Calculated properties

Formula & Symmetry & measured & Method & Result \\
\hline
hexagonal lanthanum(III) oxide & P$\bar{3}$m1, no. 164 & highest zone-centre phonon = 408 cm⁻¹ (single crystal, Raman spectroscopy) & r²SCAN, harmonic & lowest optical phonon at Γ (negative if imaginary) by r2SCAN 102 cm⁻¹; highest phonon at Γ without the LO shift by r2SCAN 441 cm⁻¹; lowest phonon among the waves that double the cell (negative if imaginary) by r2SCAN 62 cm⁻¹; most imaginary phonon (negative, or 0 if there is none) by r2SCAN 0 cm⁻¹; top of the phonon spectrum by r2SCAN 558 cm⁻¹; mean phonon frequency by r2SCAN 253 cm⁻¹ \\
tetragonal NiBe$_{2}$ & I4/mmm, no. 139 & - & r2SCAN meta-GGA & largest atomic moment 0.36 μB; magnetisation 0.16 T; size of the spin polarisation at Fermi level 14 %; lead of parallel spins over the best other order 4.6 meV per magnetic atom \\
monoclinic Cd$_{4}$AlPTe$_{4}$ & P2$_{1}$, no. 4 & - & r²SCAN+rVV10 & volume 32 Å³/atom \\
Au$_{2}$MoO$_{6}$Ru & Pc, #7 & - & r2SCAN meta-GGA & net moment 0.0 μB/atom \\